Q: What does PET-OMat-S (machine-learned potential) give for Fe₃Pd₄Pt (Pmmm, No. 47)?
A: The bulk modulus K is 142 GPa.

Q: What does r2SCAN give for Ca₂CdTe₃ (Immm, No. 71) (on the lattice of Ca2MgTe3)?
A: The bulk modulus K is 48 GPa.

Task: estimate the HSE06 result for CaIn₂Pb (P4/mmm, No. 123).
Answer: bulk modulus K 41 GPa

Task: estimate the SevenNet-l3i5 (machine-learned potential) result for Ge₄PbS₂Te₃ (Cm, No. 8).
Answer: bulk modulus K 28 GPa

Q: What does HSE06 give for AsC₂V₄Zn (P6̄m2, No. 187)?
A: The bulk modulus K is 188 GPa.

Task: estimate the PET-OMat-S (machine-learned potential) result for Cu₆PtRh (P6̄m2, No. 187).
Answer: bulk modulus K 167 GPa

Q: What does PET-OMat-S (machine-learned potential) give for Al₆Ni₅ (Immm, No. 71)?
A: The bulk modulus K is 141 GPa.

Q: What does PBEsol give for Zr3Se (Cmcm) (on the lattice of Ti3Se)?
A: The bulk modulus K is 269 GPa.

Q: What does r2SCAN give for InSc₂Ti (P4/mmm, No. 123) (on the lattice of Sc2ZrIn)?
A: The bulk modulus K is 58 GPa.

Task: estimate the PET-MAD-S 1.6+D3(BJ) (machine-learned potential) result for K₂Na₂PoS (P4/nmm, No. 129).
Answer: bulk modulus K 22 GPa

Task: estimate the SevenNet-0+D3(BJ) (machine-learned potential) result for CdCl₆Sn (R3̄, No. 148).
Answer: bulk modulus K 31 GPa

Q: What does GFN1-xTB (tight binding) give for ordered Sn₀.₃₇₅Ge₀.₂₅Si₀.₃₇₅ (P3m1, No. 156)?
A: The bulk modulus K is 60 GPa.

Q: What does r2SCAN give for Co₂Ga₂Sn (P3̄m1, No. 164)?
A: The bulk modulus K is 145 GPa.

Q: What does PBEsol give for Cs₃FO₄S (I4/mcm, No. 140)?
A: The bulk modulus K is 28 GPa.

Task: estimate the PBEsol result for GaSe (Fm3̄m, No. 225).
Answer: bulk modulus K 71 GPa
Experimentally, GaSe (P-6m2) has a bulk modulus of 28.6 GPa (the Reuss average, which is a lower bound, from measured elastic constants).

Task: estimate the r2SCAN result for Cs₂MgSi (Cmcm, No. 63).
Answer: bulk modulus K 13 GPa